First-principles data

PBEsol run on cubic nickel disilicide (Fm-3m, No. 225), -1.5% biaxial strain in the (111) plane finished: volume = 12.8 Å³/atom; vs measured: unstrained NiSi2 (Fm-3m): volume = 13.17 Å³/atom (diffraction)
LDA run on cubic silicon diselenide (Pa-3, No. 205) finished: volume = 18.9 Å³/atom; vs measured: SiSe2 (Ibam): volume = 28.25 Å³/atom (diffraction)
PET-OMAD-S (machine-learned potential) run on Hg2SSe (P3m1) finished: volume = 27.0 Å³/atom
PET-OMAD-S (machine-learned potential) run on rhombohedral InAlBi2 (R-3m, No. 166) finished: volume = 27.7 Å³/atom
LDA run on GeAs2S2Te2 (Imm2), at 2 GPa finished: volume = 22.6 Å³/atom
SevenNet-l3i5+D3(BJ) (machine-learned potential) run on monoclinic Sn4S7Se (Pm, No. 6), +3% uniaxial strain along [100] finished: volume = 23.6 Å³/atom
MACE-MPA-0 (machine-learned potential) run on tetragonal Cs2LiGaI6 (P4/mmm, No. 123) finished: volume = 43.9 Å³/atom
GFN1-xTB (tight binding) run on monoclinic Ga6AlAs6Sb (Cm, No. 8), +1.6% biaxial strain in the (001) plane finished: volume = 24.8 Å³/atom
MACE-MPA-0 (machine-learned potential) run on anti-ThCr2Si2-type Er2BiO2 (I4/mmm, No. 139), at 8 GPa finished: volume = 18.7 Å³/atom
PBEsol run on monoclinic Nb3AsP2 (Cm, No. 8), +1.5% biaxial strain in the (001) plane finished: volume = 16.3 Å³/atom
RPBE run on orthorhombic tridymite (SiO2) (C2221), +2% biaxial strain in the (100) plane finished: volume = 15.8 Å³/atom; vs measured: unstrained SiO2 (C2221): volume = 15.08 Å³/atom (diffraction)
r2SCAN+D3(BJ) run on orthorhombic Mo2SSe3 (Pmn21, No. 31), -1.6% biaxial strain in the (001) plane finished: volume = 19.3 Å³/atom
PBEsol run on monoclinic In6Se7 (P21/m, No. 11), -0.8% uniaxial strain along [010] finished: volume = 25.2 Å³/atom; vs measured: unstrained In6Se7 (P21): volume = 25.55 Å³/atom (diffraction)
r²SCAN run on tetragonal GaAl2PAs2 (I-4m2, No. 119), +2% biaxial strain in the (001) plane finished: volume = 22.4 Å³/atom
MACE-MPA-0 (machine-learned potential) run on RhIrO4 (Pmn21), +1.5% uniaxial strain along [100] finished: volume = 11.1 Å³/atom
LDA run on orthorhombic CdHg3STe3 (Pmm2, No. 25), +2.25% uniaxial strain along [100] finished: volume = 31.5 Å³/atom
PET-OMat-S (machine-learned potential) run on orthorhombic NbW2MoSi8 (Cmmm, No. 65), +3% biaxial strain in the (100) plane finished: volume = 14.6 Å³/atom
LDA run on silver subfluoride (Ag2F) (P-3m1) finished: volume = 13.7 Å³/atom; vs measured: volume = 14.56 Å³/atom (diffraction)
optB88-vdW run on rock-salt lead telluride, -1% uniaxial strain along [001] finished: volume = 36.5 Å³/atom; vs measured: unstrained PbTe (Fm-3m): volume = 33.73 Å³/atom (diffraction)
r²SCAN run on NiAs-type molybdenum mononitride finished: volume = 10.0 Å³/atom; vs measured: MoN (P63mc): volume = 10.01 Å³/atom (diffraction)
r²SCAN run on orthorhombic Y3ScGa2N6 (Pmmm, No. 47) finished: volume = 12.8 Å³/atom
PET-OMat-S (machine-learned potential) run on orthorhombic Cu2AlGaO4 (Imm2, No. 44), -0.5% biaxial strain in the (001) plane finished: volume = 10.7 Å³/atom
PBE run on LaGdO3 (P3m1), -2% biaxial strain in the (0001) plane finished: volume = 15.3 Å³/atom
PBE run on cubic LiInIr4O8 (F-43m, No. 216) finished: volume = 12.6 Å³/atom